α-manganese monoarsenide [P6₃/mmc, No. 194]
functional: OFR2
volume: 15.8 Å³/atom
measured: MnAs (Pnma): volume = 16.73 Å³/atom (diffraction)

CrIr₃ [Pm-3m, No. 221]
functional: r2SCAN meta-GGA
volume: 13.8 Å³/atom

C₁₆Co₁₅O₄₈Zn [R-3, No. 148]
functional: r²SCAN+U
volume: 9.4 Å³/atom

As₄BeGe₂Zn [I-42m, No. 121]
functional: HSE06 hybrid DFT
volume: 21.1 Å³/atom